vacancy-ordered double perovskite K2TiCl6 (Fm-3m): calculated and measured properties

Formation energy: expt.: -1747 kJ/mol, or -2.012 eV/atom (formation enthalpy); -1761 kJ/mol, or -2.028 eV/atom (formation enthalpy, powder, 298.15 K, National Bureau of Standards evaluation of thermochemical measurements) | calculated: r2SCAN -2.083 eV/atom; r2SCAN+rVV10 -2.151 eV/atom; PBE -1.835 eV/atom; HSE06 -1.94 eV/atom; PET-MAD-S 1.6 (machine-learned potential) -2.095 eV/atom; LDA -2.137 eV/atom; PBEsol -1.863 eV/atom; SevenNet-l3i5 (machine-learned potential) -1.831 eV/atom; r2SCAN+U+rVV10 -2.035 eV/atom